Computed values

KSrNbVO6 [Fddd, no. 70]
functional: r²SCAN
energy of formation: -2.9 eV/atom

FeInHf2O6 [P21/c]
functional: r2SCAN+U
energy of formation: -2.9 eV/atom

ZnF2 [Pbcn]
functional: r2SCAN+U
energy of formation: -2.6 eV/atom
lab value: ZnF2 (P42/mnm): formation enthalpy = -764.4 kJ/mol, or -2.641 eV/atom (298 K, fluorine bomb calorimetry)

CuGaO3 [C2/m, no. 12]
functional: r²SCAN
energy of formation: -1.2 eV/atom

Au5O(BO3) [C2/c, no. 15]
functional: r²SCAN
energy of formation: -0.5 eV/atom

MnTiTe2 [Pnnm, no. 58]
functional: r2SCAN+rVV10
energy of formation: -0.7 eV/atom

AlNb2N3 [R-3m, no. 166]
functional: r²SCAN
energy of formation: -1.4 eV/atom

ScReAs3 [Pnma, no. 62], ISPIN = 1
functional: r2SCAN+rVV10
energy of formation: -0.5 eV/atom

Pd2SnF12 [R-3, no. 148]
functional: r²SCAN
energy of formation: -1.7 eV/atom

CoWO3(BO3) [P-1, no. 2]
functional: r2SCAN+U
energy of formation: -2.0 eV/atom

RuPoBr6 [R-3]
functional: r2SCAN+rVV10
energy of formation: -0.4 eV/atom

NbTeF2 [Cmcm]
functional: r2SCAN+rVV10
energy of formation: -2.1 eV/atom

RhO(CO2)2 [P63/mmc, no. 194]
functional: r2SCAN+rVV10
energy of formation: -0.9 eV/atom

Ca2MnAsO6 [Cc, no. 9]
functional: r²SCAN
energy of formation: -2.4 eV/atom

CoInIrS4 [P2/c, no. 13]
functional: r2SCAN+rVV10
energy of formation: -0.6 eV/atom

ScV6O8 [I-42m, no. 121]
functional: r²SCAN
energy of formation: -2.5 eV/atom

BiNbO4 [P21, no. 4]
functional: r²SCAN
energy of formation: -2.2 eV/atom

BaMgAsF [R-3m, no. 166]
functional: r2SCAN+rVV10
energy of formation: -2.3 eV/atom

Sc16IrZnGa6Al8 [Fm-3m, no. 225]
functional: r²SCAN
energy of formation: -0.6 eV/atom

MnTiO3-II
functional: r2SCAN+U
energy of formation: -2.8 eV/atom
lab value: MnTiO3 (R-3): formation enthalpy = -1359 kJ/mol (298 K, Kubaschewski's thermochemical tables)

PdHfO4 [P21/c, no. 14]
functional: r²SCAN
energy of formation: -2.0 eV/atom

ScPdB [Pmmm, no. 47]
functional: r²SCAN
energy of formation: -0.8 eV/atom

Pb3TiO4 [Cm, no. 8]
functional: r2SCAN+U+rVV10
energy of formation: -1.9 eV/atom

Fe3Co [P4/mmm, no. 123]
functional: r²SCAN
energy of formation: -0.1 eV/atom

La2PdSiO6 [Pnma]
functional: r²SCAN
energy of formation: -2.9 eV/atom

EuYBiAuO6 [P-1, no. 2]
functional: r²SCAN
energy of formation: -2.2 eV/atom

In2VAsSe6 [P2/c, no. 13]
functional: r2SCAN+rVV10
energy of formation: -0.5 eV/atom

Nd2Pd3Sb4 [Pnma, no. 62]
functional: r2SCAN+rVV10
energy of formation: -0.9 eV/atom

MgTa2O4 [Pbcn, no. 60], ISPIN = 1
functional: r²SCAN
energy of formation: -2.7 eV/atom

SrCo2GeO6 [R-3c]
functional: r2SCAN+U
energy of formation: -1.9 eV/atom

LaBiRuO5 [P-1], no spin
functional: r2SCAN+rVV10
energy of formation: -2.1 eV/atom

Bi3InTe6 [P2/m, no. 10]
functional: r2SCAN+rVV10
energy of formation: -0.3 eV/atom